DFT results

At the rev-vdW-DF2 level, monoclinic PtTeCl₂ in P2₁/m (remark: doubtful: it relaxed to a cell whose proportions differ from the given one's by over 8%) shows an atomic volume of 26.0 Å^3/atom. According to r2SCAN meta-GGA, chalcopyrite CuAlS₂ in I4̄2d has an atomic volume of 18.4 Å^3/atom. Experiment gives CuAlS2 (I-42d) a volume of 18.38 Å³/atom (diffraction). According to GGA-PBEsol, tetragonal Ta₃Ni₂ in I4/mmm (remark: doubtful: it relaxed to a cell whose proportions differ from the given one's by over 8%) has a density of states within about 0.4 eV of the Fermi energy of 0.803 states/eV per atom. According to GGA-PBEsol, tetragonal SrAgF₄ in I4/mcm has an atomic volume of 15.3 Å^3/atom. At the rVV10 level, orthorhombic Mg₂CuZnO₄ in Pmm2 shows a crystallographic density Dx of 4.429 g/cm^3, an average distance from each atom to its closest neighbor of 1.970 Å, a cell length a of 4.155 Å, a length of lattice vector b of 6.719 Å, a c-axis length of 3.243 Å and an average nearest-neighbor distance at the 4-coordinate Cu site of 2.008 Å. According to GGA-PBEsol, trigonal TlGa₂Al₃As₆ in P3m1 has a bulk modulus of 65 GPa. At the MACE-MPA-0 (machine-learned potential) level, orthorhombic Pt₂CuLi in Pmmm shows a minimum optical phonon frequency ω_min at the Γ point (imaginary modes negative) of 54.99 cm⁻¹. At the PET-OMAD-S+D3(BJ) (machine-learned potential) level, rhombohedral KNbO₃ in R3m ([11̄00] axis strained uniaxially by +1%) (remark: doubtful: the cells may differ in a second way, such as a distortion that only some of them made, so their differences needn't come from the stated change; without LO-TO splitting) shows a highest Γ-point phonon frequency of 563 cm⁻¹. In experiments on unstrained KNbO3 (R3m), the highest zone-centre phonon is 600 cm⁻¹ (A1(TO) frequency). According to GGA-PBEsol, orthorhombic Mg₂HgZnTe₂S₂ in Fmm2 has a Hill shear modulus of 16.57 GPa, a VRH-averaged elastic modulus E of 44.58 GPa, a highest Γ-point phonon frequency of the simulation cell of 335.8 cm⁻¹, an energy relative to the composition-weighted average of Mg₂HgZnS₄ and Mg₂HgZnTe₄ in their I4̄2m forms of 37.93 meV atom⁻¹, a polycrystalline Poisson's ratio ν (Hill average) of 0.345 and a vL (polycrystal) of 3.783 km s⁻¹. According to HSE12, rhombohedral Ge₃Si in R3m ((0001) biaxial strain, ε∥ = +2%, ε⊥ = 0) has a calculated minimum direct band gap of 0.940 eV, a strain energy Es of 11.26 meV atom⁻¹ and an average of the two in-plane principal stresses (tension taken as positive) of 4.099 GPa. At the GGA-PBEsol level, CaRh2 in Fd-3m shows an atomic volume of 17.2 Å^3/atom. At the PET-OMat-S (machine-learned potential) level, orthorhombic MnAlSn in Pnma (ε_biax = -0.8% in the (001) plane) (remark: without LO-TO splitting) shows a highest Γ-point phonon frequency of 347 cm⁻¹.